First-principles data

compound & symmetry & case & theory & remark & result & observed \\
\hline
CoNi2In2 & P3m1 & - & r²SCAN & doubtful; without LO-TO splitting & maximum zone-center phonon frequency (no LO-TO splitting) 244 1/cm & - \\
2H-SiC & P6$_{3}$mc & +0.75% biaxial strain parallel to (11-20) & r²SCAN+rVV10 & - & strain energy E$_{s}$ 2.044 meV/atom; ⟨σ$_{∥}$⟩ (tension positive) 4.292 GPa & - \\
Hf2AuB2 & Cmmm & - & GGA-PBEsol & without LO-TO splitting & maximum zone-center phonon frequency (no LO-TO splitting) 882 1/cm & - \\
NiCu$_{4}$ & I4/m & -2.4% biaxial strain parallel to (001) & GGA-PBEsol & - & lowest optical-branch frequency at the BZ center (negative for an imaginary mode) 179.3 1/cm & - \\
Au3SF2 & Immm & - & vdW-DF2 & - & E$_{f}$ -0.52 eV atom⁻¹ & - \\
AuAlS2 & R-3m & +2% biaxial strain in the (0001) plane & PET-MAD-S 1.6 (machine-learned potential) & - & atomic volume 20.1 Å^3/atom & - \\
CaYCdAg & F-43m & - & MACE-MPA-0 (machine-learned potential) & - & lowest optical-branch frequency at the BZ center (negative for an imaginary mode) 61.89 1/cm & - \\
LiNaGa$_{2}$S$_{4}$ & I-4 & - & HSE & doubtful: two programs disagree under PBEsol & atomic volume 21.8 Å^3/atom & - \\
Sc2TiB6 & P6/mmm & - & r²SCAN & - & 300 K lattice-scattering resistivity in the basal plane 9.972 μΩ·cm; phonon-limited resistivity along the c axis at 300 K 14.27 μΩ·cm; e-ph coupling constant 0.322; electron MFP at 300 K 12.04 nm & - \\
cubic BaF2 & Fm-3m & +1.6% biaxial strain in the (110) plane, other dimensions held & r²SCAN & without LO-TO splitting & maximum zone-center phonon frequency (no LO-TO splitting) 235 1/cm & unstrained BaF2 (fluorite, Fm-3m): highest zone-centre phonon 240.9 cm⁻¹ (single crystal, 300 K, Raman spectroscopy) \\
PoTe$_{3}$Se$_{8}$ & P2/m & - & r²SCAN+D3(BJ) & - & ρ$_{calc}$ 6.029 g/cc; mean nearest-neighbor separation 2.823 Å; lattice constant a 6.865 Å; unit-cell edge length b 3.970 Å; cell parameter along the c axis 12.57 Å; ∠(a, c) of the conventional cell 100.3 deg & - \\
MgYAu$_{2}$Cd$_{2}$ & P-3m1 & +1.5% biaxial strain parallel to (0001) & r²SCAN & - & perpendicular strain ε$_{⊥}$ along the (0001) normal -1.191 % & - \\
CrP$_{2}$ & P-6m2 & - & BEEF-vdW & - & lowest optical-branch frequency at the BZ center (negative for an imaginary mode) 296.2 1/cm & - \\
CaAg$_{2}$SiSTe$_{3}$ & Cm & - & evGW@r²SCAN & - & theoretical E$_{g}$ (direct) 2.508 eV & - \\
Au$_{2}$Sc$_{2}$SeS$_{3}$ & Cm & - & HSE & - & lowest optical-branch frequency at the BZ center (negative for an imaginary mode) 48.30 1/cm & - \\
In$_{2}$Al$_{2}$P$_{3}$As & P-4m2 & - & DFT-LDA & - & theoretical E$_{g}$ (direct) 1.064 eV & - \\
TiNb$_{3}$S$_{8}$ & R3m & - & rVV10 & without LO-TO splitting & maximum zone-center phonon frequency (no LO-TO splitting) 373 1/cm & - \\
LaLu$_{3}$S$_{8}$ & P1 & - & vdW-DF2 & - & m$_{h}$* (harmonic average over directions) 1.185 m_e & - \\
AgTeO & P1 & - & HSE & - & theoretical E$_{g}$ (direct) 2.044 eV & - \\
BaSrPdAg & Amm2 & - & GGA-PBEsol & - & average DOS within approximately ±0.2 eV of the Fermi level 0.506 states/eV per atom; mean magnitude of the group velocity on the Fermi surface 4.851 10⁵ m/s; G$_{VRH}$ 16.06 GPa; VRH Young's modulus 41.51 GPa; unscreened plasma energy averaged over polarisation directions 3.595 eV; ρ$_{0λ}$ averaged over transport directions 22.15 10⁻¹⁶ Ω m² & - \\
Sb$_{2}$PS$_{2}$ & C2/m & - & r²SCAN+D3(BJ) & - & mean interatomic distance between phosphorus and its 3 nearest neighbouring atoms 2.466 Å & - \\
Mg$_{2}$PbSiBi$_{4}$ & I-4 & - & r²SCAN & - & ρ$_{calc}$ 6.429 g/cc; mean nearest-neighbor separation 2.776 Å; lattice constant a 6.661 Å; cell parameter along the c axis 13.04 Å; ⟨d⟩ from the Bi site to its 4 NNs 2.869 Å & - \\
VSb$_{2}$ & I4/mcm & -2% biaxial strain parallel to (110) & HSE & without LO-TO splitting & maximum zone-center phonon frequency (no LO-TO splitting) 290 1/cm & - \\
As$_{3}$GaN$_{4}$ & P3m1 & - & GGA-PBEsol & - & theoretical E$_{gap}$ 0.00 eV & - \\
HfReS2Te2 & P3m1 & - & rVV10 & - & elastic constant C$_{33}$ 48.15 GPa; elastic constant C$_{44}$ 8.84 GPa; Hill-averaged Poisson ratio 0.356 & - \\
Sc$_{2}$ZnSnO$_{6}$ & R3 & +2% [0001] uniaxial strain & evGW0@r²SCAN & - & theoretical E$_{g}$ (direct) 5.298 eV & - \\
SnGeSi6 & Pmm2 & at 4 GPa & GGA-PBEsol & - & lowest optical-branch frequency at the BZ center (negative for an imaginary mode) 62.50 1/cm & - \\
LiSi$_{2}$As$_{3}$ & Imm2 & - & HSE & - & theoretical E$_{gap}$ 0.68 eV & - \\
RuB & Immm & - & revTPSS & - & average DOS within approximately ±0.2 eV of the Fermi level 0.292 states/eV per atom; mean magnitude of the group velocity on the Fermi surface 6.405 10⁵ m/s; total-energy difference E − E_P-6m2 20.57 meV/atom & - \\
CdHgZn$_{2}$Se$_{4}$ & Cm & -1% [100] uniaxial strain & HSE & - & lowest optical-branch frequency at the BZ center (negative for an imaginary mode) 28.58 1/cm & - \\
Zr3PdZn2 & P4mm & - & vdW-DF2 & - & theoretical E$_{gap}$ 0.00 eV & - \\
NiRu & P4/mmm & - & r²SCAN & without LO-TO splitting & maximum zone-center phonon frequency (no LO-TO splitting) 234 1/cm & - \\